DFT results

HSE06 predicts that TlAgO2 (R-3m) has a computed energy gap of 0.26 eV. HSE06 gives CdGaSbTe (Pmn2₁, no. 31) a computed energy gap of 0.94 eV. HSE06 gives InRuO₄ (P2₁/c, no. 14) a computed energy gap of 1.77 eV. HSE06 predicts that InP3O9 (P-1) has a computed energy gap of 6.80 eV. Experimentally, InP3O9 (phase not stated) has a band gap of 5.6 eV. HSE06+D3 gives CeB2O4Cl (P-1) a computed energy gap of 4.56 eV. HSE06 gives GdAl₂₂O₃₄ (P1̄, no. 2) a computed energy gap of 1.49 eV. r²SCAN gives Sc3GaO (Pm-3m) a computed energy gap of 0.00 eV. evGW0 predicts that triclinic CaSi₂O₅ has a computed energy gap of 8.68 eV. DD-r²SCANH with spin-orbit coupling predicts that NaScTe₂ (R3̄m, no. 166) has a computed energy gap of 1.36 eV. As measured, it has a band gap of 1.2 eV (powder, optical absorption). r²SCAN gives LiMg₆Rh (I4/mmm, no. 139) a computed energy gap of 0.00 eV. DD-r²SCANH with spin-orbit coupling gives Ba₂Sc₂O₅ (Ima2, no. 46) a computed energy gap of 5.11 eV. GW (G0W0 from r²SCAN) predicts that Sr₃Al₂N₄ (Pnna, no. 52) (start: r²SCAN) has a computed energy gap of 3.42 eV. r²SCANh gives La₂CoGaO₆ (R3̄, no. 148) a computed energy gap of 2.98 eV. HSE06 predicts that Sc₂Ge₂O₇ (P2₁/m, no. 11) has a computed energy gap of 5.47 eV. HSE06+D3 gives In2GeTe (I-42d) a computed energy gap of 0.65 eV. HSE06 predicts that Ba₃ZnO₄ (R3̄c, no. 167) has a computed energy gap of 3.47 eV. DD-RSH-CAM with spin-orbit coupling gives Ga7Te10 (R32) a computed energy gap of 1.61 eV. TASK predicts that CsCuMgS₂ (I4̄m2, no. 119) has a computed energy gap of 3.18 eV. GW (G0W0 from r²SCAN) gives CaSc₂O₄ (Pnma, no. 62) a computed energy gap of 6.10 eV. HSE06 predicts that Ba3CdNb2O9 (P-3c1) has a computed energy gap of 4.51 eV. G0W0 with spin-orbit coupling predicts that In₄SnTe₇ (Pmn2₁, no. 31) has a computed energy gap of 1.69 eV. GW (G0W0 from r²SCAN) gives Mg₂PN₃ (Cmc2₁, no. 36) a computed energy gap of 5.82 eV. In the lab, Mg2PN3 (Cmc21) shows a band gap of 5.0 eV (powder, diffuse reflectance). HSE06 predicts that TlInS₂-III has a computed energy gap of 0.89 eV. Experimentally, TlInS2 (layered, C2/c) has a band gap of 2.28 eV (fundamental absorption edge). r²SCAN gives ordered Mg₀.₅Hg₀.₅ (Pm3̄m, no. 221) a computed energy gap of 0.00 eV. When it is measured, the band gap is 0 eV (B2, CsCl type, a metal, no gap). HSE06 predicts that ordered Mg₀.₅Cd₀.₅SiP₂ (I4̄, no. 82) has a computed energy gap of 2.09 eV. DD-RSH-CAM with spin-orbit coupling predicts that ordered Hg₀.₅Zn₀.₅S (R3m, no. 160) has a computed energy gap of 1.72 eV. HSE06 gives Zr3O3N2 (Cmcm) a computed energy gap of 4.10 eV. HSE06 gives S4N4 (I-42m) a computed energy gap of 2.94 eV. HSE06 gives Gd₆WO₁₂ (R3̄, no. 148) a computed energy gap of 4.40 eV. HSE06 gives As₂S₅ (Pccn, no. 56) a computed energy gap of 3.11 eV. When As2S5 (amorphous) is measured, the optical gap is 2.2 eV (optical absorption edge). HSE06 predicts that AgAl₅S₈ (F4̄3m, no. 216) has a computed energy gap of 2.41 eV. DD-r²SCANH with spin-orbit coupling gives Cu₂MgSiSe₄ (Pmn2₁, no. 31) a computed energy gap of 2.32 eV.